Formula & Symmetry & System & Functional & Remark & Result & experimental value \\
\hline
chalcopyrite zinc germanium arsenide & - & - & GW (G0W0 from HSE06) & - & calculated lowest direct band-gap energy E_dir 1.351 eV & band gap 1.15 eV (chalcopyrite, at Γ) \\
ordered Mg0.4Cd0.6Se0.2S0.8 & Cm, no. 8 & - & PET-OMat-S (machine-learned potential) & - & formation energy from the elements -0.93 eV/atom & - \\
MoNbNi & Ima2, no. 46 & - & vdW-DF3-opt2 & - & volume per atom 14.6 Å^3/atom & - \\
chalcopyrite copper indium sulfide & I-42d, no. 122 & - & PET-MAD-S 1.6 (machine-learned potential) & - & mean phonon thermal conductivity κ_ph at a temperature of 300 K 6.664 W/m·K; phonon thermal conductivity κ_ph in the plane normal to c at 300 K 6.364 W/m·K; phonon thermal conductivity along the c-axis at 300 K 7.264 W/m·K; average lattice thermal conductivity of the isotopically pure crystal at 300 K 6.682 W/m·K & thermal conductivity 0.037 W/(cm K) (chalcopyrite) \\
ordered Mg0.5Cd0.5S0.75Se0.25 & P3m1, no. 156 & - & GLLB-SC & - & hole effective mass m_h* harmonically averaged over directions 0.527 m_e & - \\
Zr2Ir & I4/mcm, no. 140 & sheared by +4.5% between the [100] and [001] axes & DFT (r2SCAN) & without LO-TO splitting & highest Γ-point phonon frequency 203 cm^-1 & - \\
SnGe2STe2 & P3m1, no. 156 & - & DFT (PBEsol) & - & bulk modulus B_0 44 GPa & - \\
HfZrO4 & Pmn21 & +3% uniaxial strain along [100], other dimensions held & DFT (r2SCAN) & - & strain energy per atom 8.958 meV/atom; uniaxial tensile stress (negative in compression) 9.145 GPa & - \\
TiPd3 & I4/mmm, no. 139 & - & PET-OMat-S (machine-learned potential) & - & lowest Γ-point phonon frequency excluding acoustic modes (imaginary reported as negative) 126.5 cm^-1 & - \\
NbVN2 & P-6, no. 174 & - & vdW-DF2 & - & near-Fermi-level density of states (DOS, window half-width ≈ 0.4 eV) 0.233 states/eV per atom & - \\
LaLuV2O8 & I-4m2, no. 119 & biaxial ε_∥ = +0.5%, (001) plane & rMS-RPBEl & - & calculated electronic band gap 3.23 eV & - \\
LiSrAs & P63/mmc, no. 194 & - & GW (G0W0 from HSE06) & - & calculated electronic band gap 2.28 eV & - \\
spinel CdIn2O4 & Fd-3m & -1% uniaxial strain along [001] & DFT (PBEsol) & - & volume per atom 13.8 Å^3/atom & unstrained CdIn2O4 (Fd-3m): volume 13.75 Å³/atom (diffraction) \\
Ni3PtSi8 & Pm-3m & - & DFT (LDA) & - & formation energy from the elements -0.45 eV/atom & - \\
BaMg3O4 & Pm-3m, no. 221 & - & hybrid DFT (HSE06) & - & formation energy from the elements -2.05 eV/atom & - \\
ordered In1.5Al0.5S3 & Cm, no. 8 & under an applied pressure of 2 GPa & PET-OMat-S+D3(BJ) (machine-learned potential) & - & volume per atom 21.1 Å^3/atom & - \\
Cu2GeSTe2 & Imm2, no. 44 & uniaxially strained by +3% along [001] & PET-OMat-S (machine-learned potential) & - & volume per atom 24.6 Å^3/atom & - \\
SnGe4C & I-4m2, no. 119 & under an applied pressure of 3 GPa & DFT (r2SCAN) & - & volume per atom 19.9 Å^3/atom & - \\
zinc blende boron phosphide & F-43m, no. 216 & uniaxially strained by -2.4% along [001] & optB88-vdW & - & lowest Γ-point phonon frequency excluding acoustic modes (imaginary reported as negative) 816.0 cm^-1 & - \\
palladium diselenide (PdSe2) & P21/c, no. 14 & biaxial ε_∥ = -1%, (001) plane & rVV10 & - & cell length a 4.197 angstrom; cell parameter along the b axis 5.866 angstrom; unit cell dimension c 6.028 angstrom; mass per unit volume 6.424 g/cc; avg. NN distance r_NN 2.481 angstrom; minimum first-shell coordination distance d_min of Pd 2.510 angstrom & unstrained PdSe2 (distorted pyrite-type orthorhombic, Pbca): density 6.77 g/cm³ \\
Sb4Al3PAs6 & R3m & - & DFT (PBEsol) & doubtful: it relaxed to a cell whose proportions differ from the given one's by over 8% & near-Fermi-level density of states (DOS, window half-width ≈ 0.4 eV) 0.224 states/eV per atom & - \\
ErFe2Si2 & I4/mmm, no. 139 & biaxial ε_∥ = +2%, (001) plane & hybrid DFT (HSE06) & - & calculated electronic band gap 0.00 eV & - \\
Cs2RbKS2 & P-4m2 & - & DFT (PBEsol) & - & formation energy from the elements -1.04 eV/atom & - \\
SrGa2Se2Te2 & Cccm & - & HISS & - & speed of sound (shear waves, polycrystal) 1.831 km/s; θ_D from the mean sound velocity 194.1 K & - \\